DFT results

Task: estimate the PBE result for orthorhombic Pb2SbNbO6 (space group Amm2).
Answer: a-axis length 7.995 Å, unit-cell edge length b 6.224 Å, crystal density 6.347 g/cm3 and average nearest-neighbor distance 2.007 Å

Q: What does PBEsol give for tetragonal GeSc2S2Te2 (space group I-4m2)?
A: The a-axis length is 5.647 Å, the unit-cell parameter c is 10.35 Å, the crystal density is 4.851 g/cm3 and the average nearest-neighbor distance is 2.674 Å.

Task: estimate the PBE result for FeCoAgPb (space group F-43m) (at 6 GPa).
Answer: a-axis length 6.324 Å, crystal density 11.29 g/cm3, average nearest-neighbor distance 2.738 Å, minimum first-shell distance around Ag 2.738 Å, distance from Ag to its farthest first-shell neighbor 2.738 Å and ΔV/V -5.489 %

Q: What does r2SCAN give for In2B3N5 (space group Imm2)?
A: The a-axis length is 2.875 Å, the unit-cell edge length b is 14.23 Å, the unit-cell parameter c is 4.399 Å, the crystal density is 6.126 g/cm3 and the average nearest-neighbor distance is 1.692 Å.

Task: estimate the LDA result for cubic TaMnIrAl (space group F-43m).
Answer: a-axis length 6.010 Å, crystal density 13.92 g/cm3 and average nearest-neighbor distance 2.602 Å

Q: What does PBEsol give for a freestanding sheet of InGaSe2?
A: The a-axis length is 3.862 Å, the average nearest-neighbor distance is 2.554 Å, the vertical height h between the lowest and highest atoms is 5.093 Å, the minimum first-shell distance around Ga is 2.500 Å and the distance from Ga to its farthest first-shell neighbor is 2.606 Å.

Q: What does rev-vdW-DF2 give for trigonal TaMoSe2Te2 (space group P3m1)?
A: The a-axis length is 3.489 Å, the unit-cell parameter c is 13.51 Å, the crystal density is 8.045 g/cm3, the average nearest-neighbor distance is 2.642 Å, the minimum first-shell distance around Mo is 2.569 Å and the distance from Mo to its farthest first-shell neighbor is 2.735 Å.

Task: estimate the PBEsol result for cubic PbF2 (space group Fm-3m) (at p = 2.5 GPa).
Answer: a-axis length 5.839 Å, crystal density 8.183 g/cm3, average nearest-neighbor distance 2.528 Å and Pb-site bond length averaged over the 8 nearest neighbours 2.528 Å
In the lab, PbF2 (fluorite, Fm-3m) at ambient pressure shows a density of 7.79 g/cm³ (300 K, X-ray density). In the lab, PbF2 (β, fluorite type, Fm-3m) at ambient pressure shows a = 5.927 Å.

Task: estimate the PBE+U result for Lu2Eu2Ni2C5 (space group Pmm2).
Answer: a-axis length 3.573 Å, unit-cell edge length b 12.61 Å and unit-cell parameter c 3.707 Å

Task: estimate the r2SCAN result for orthorhombic TlTaS3 (space group Pnma) (uniaxially strained by +1.5% along [100]).
Answer: a-axis length 9.465 Å, unit-cell edge length b 3.520 Å, unit-cell parameter c 14.32 Å, crystal density 6.701 g/cm3, average nearest-neighbor distance 2.512 Å and minimum first-shell distance around S 2.240 Å
As measured, TlTaS3 (Pnma) has a = 9.228, b = 3.503, c = 14.209 Å (diffraction, on the paper's own axes).

Task: estimate the PBE result for Co2NiSi6 (space group I4/mmm) (-1.2% biaxial strain in the (001) plane).
Answer: a-axis length 3.753 Å, unit-cell parameter c 16.39 Å, crystal density 4.965 g/cm3, average nearest-neighbor distance 2.306 Å, minimum first-shell distance around Ni 2.342 Å and distance from Ni to its farthest first-shell neighbor 2.342 Å

Task: estimate the PBE+D3(BJ) result for trigonal WMo3S7Te (space group P3m1).
Answer: a-axis length 3.190 Å, unit-cell parameter c 24.60 Å, crystal density 6.311 g/cm3, average nearest-neighbor distance 2.431 Å, minimum first-shell distance around Te 2.698 Å and distance from Te to its farthest first-shell neighbor 2.698 Å

Task: estimate the r2SCAN result for PbZrO3 (space group Cmcm) (+2.4% uniaxial strain along [100]).
Answer: a-axis length 8.406 Å, unit-cell edge length b 8.272 Å, unit-cell parameter c 8.260 Å, crystal density 8.013 g/cm3, average nearest-neighbor distance 2.197 Å and minimum first-shell distance around Pb 2.492 Å
Measurements on unstrained PbZrO3 (Pbam) find a density of 8.3 g/cm³.

Q: What does PBE give for rhombohedral CrFe3O6 (space group R3)?
A: The a-axis length is 5.026 Å, the unit-cell parameter c is 13.82 Å, the crystal density is 5.199 g/cm3 and the average nearest-neighbor distance is 1.941 Å.

Q: What does r2SCAN give for ZnCd5Te6 (space group P31m)?
A: The a-axis length is 7.927 Å, the unit-cell parameter c is 7.511 Å, the crystal density is 5.659 g/cm3 and the average nearest-neighbor distance is 2.760 Å.

Task: estimate the PBE+D3(BJ) result for MoReS4 (space group P-6m2) (at 8 GPa).
Answer: a-axis length 3.061 Å, unit-cell parameter c 11.36 Å, crystal density 7.392 g/cm3, average nearest-neighbor distance 2.379 Å, minimum first-shell distance around Re 2.384 Å and distance from Re to its farthest first-shell neighbor 2.384 Å